| compound | space group | system | measured | method | remark | result |
|---|---|---|---|---|---|---|
| Ag$_{2}$Sb$_{2}$MnSe$_{6}$ | C2, #5 | C2 order with 67% unlike pairs | - | GGA-PBEsol | - | density of states within about 0.4 eV of the Fermi level 0.336 states/eV per atom; spin polarisation near the Fermi level 41.79 %; largest spin moment on one atom 3.334 μB; energy relative to the C2/m order 1.670 meV/atom |
| B$_{6}$PAs$_{3}$Sb$_{2}$ | P3m1, #156 | - | - | PET-OMat-S (machine-learned potential) | - | shear modulus (Hill average) 102.7 GPa; Young's modulus (Hill average) 239.2 GPa; elastic constant C11 260.3 GPa; elastic constant C12 51.88 GPa; elastic constant C13 39.20 GPa; elastic constant C33 289.2 GPa |
| FeSbO$_{4}$ | I4$_{1}$md, #109 | +1.2% biaxial strain in the (001) plane | - | HSE | - | calculated smallest direct gap 3.025 eV; energy relative to the unstrained cell 3.318 meV/atom; mean in-plane stress, positive in tension 3.952 GPa |
| Zr$_{5}$Tl | Cmmm, #65 | +1.6% biaxial strain in the (010) plane | - | r²SCAN | - | volume 23 Å³/atom |
| Ni2CuSn | Fm-3m | +3% uniaxial strain along [110] | - | optB88-vdW | - | density of states within about 0.2 eV of the Fermi level 0.597 states/eV per atom; mean Fermi velocity 5.598 10⁵ m/s; energy relative to the unstrained cell 1.736 meV/atom; uniaxial stress, positive in tension 1.401 GPa |
| Mn2IrO4 | P2/m | - | - | v2-sregTM | - | largest spin moment on one atom 4.398 μB |
| Fe$_{7}$Al$_{2}$ | P$\bar{3}$m1, #164 | - | - | GGA-PBEsol | - | volume 11 Å³/atom |
| Pt$_{2}$Ni$_{3}$In$_{4}$ | P3m1, #156 | - | - | HSE | - | energy of formation -0.3 eV/atom |
| Fe$_{3}$Al$_{2}$Ga | P$\bar{3}$m1, #164 | - | - | PET-OMat-S (machine-learned potential) | - | shear modulus (Hill average) 70.55 GPa; Young's modulus (Hill average) 185.6 GPa; elastic constant C11 296.4 GPa; elastic constant C12 116.4 GPa; elastic constant C13 86.33 GPa; elastic constant C33 334.7 GPa |
| Ga2SiSe | I-42d | - | - | r2SCAN+D3(BJ) | - | onset of strong absorption (10 per μm) 2.056 eV; reflectance at 589 nm 40.92 %; refractive index at 589 nm 4.472; extinction coefficient at 589 nm 0.581; refractive index at 193 nm 1.299; extinction coefficient at 193 nm 2.561 |
| tetragonal CeRu2As2 | I4/mmm | +2% biaxial strain in the (001) plane | unstrained CeRu2As2 (I4/mmm): saturation moment per atom = 0.234 μB (powder, in a saturating field, along c, 2 K, high-field magnetisation along the easy axis) | r²SCAN | - | net moment 0.1 μB/atom |
| HfSi$_{3}$C$_{4}$ | Amm2, #38 | - | - | GGA-PBEsol | - | shear modulus (Hill average) 90.47 GPa; Young's modulus (Hill average) 234.5 GPa; Poisson's ratio (Hill average) 0.296; longitudinal speed of sound in a polycrystal 7.515 km/s; transverse speed of sound in a polycrystal 4.045 km/s |
| Y$_{2}$Pt$_{3}$Pd$_{3}$ | Pmmm, #47 | - | - | r²SCAN | - | lattice constant a 4.061 Å; lattice constant b 4.095 Å; lattice constant c 8.289 Å; density 13.04 g/cm³; mean distance to the nearest neighbour 2.884 Å; shortest distance from Pd to its first shell of neighbours 2.884 Å |
| Li2TaO3 | C2/m | C2/m order | - | GGA-PBEsol | doubtful: the gap is so narrow that the bands may be inverted | hole mass (harmonic mean over directions) 1.448 m_e |
| TiMnPd$_{6}$ | P4/mmm, #123 | - | - | PBEsol+DMFT | - | largest lasting moment of a d shell in the paramagnet 4.144 μB; largest instantaneous moment of a d shell 4.218 μB |
| Ag$_{2}$CdSnSe$_{4}$ | I$\bar{4}$, #82 | - | - | r²SCAN | - | calculated band gap 0.3 eV |
| Hf2SnS4Se2 | P3m1 | at 2 GPa | - | r2SCAN+D3(BJ) | - | mean electron mass 0.48 m_e |
| Sc4GaC2Pb | P-6m2 | - | - | HSE | without LO-TO splitting | top optical phonon 582 cm-1 |
| ordered Hf$_{2}$Mo$_{0.5}$W$_{0.5}$Pb | P4/mmm, #123 | - | - | r²SCAN | - | density of states within about 0.2 eV of the Fermi level 0.442 states/eV per atom |
| SrPd$_{2}$B$_{2}$ | Fddd, #70 | - | - | PET-OMat-S (machine-learned potential) | - | volume 16 Å³/atom |
| BaPtTeS$_{6}$ | P312, #149 | - | - | r²SCAN | - | lattice constant a 6.292 Å; lattice constant c 6.967 Å; density 4.536 g/cm³; mean distance to the nearest neighbour 2.471 Å |
| ZrNi$_{2}$Sn | P6$_{3}$/mmc, #194 | - | - | LDA | - | density of states within about 0.2 eV of the Fermi level 0.701 states/eV per atom |
| ordered Sc$_{2}$Te$_{0.75}$Se$_{2.25}$ | C2, #5 | - | - | HSE | - | energy of formation -1.8 eV/atom |
| ordered AgAsSe$_{0.5}$S$_{2.5}$ | Cm, #8 | at 3 GPa | - | r²SCAN | - | density of states within about 0.2 eV of the Fermi level 0.399 states/eV per atom |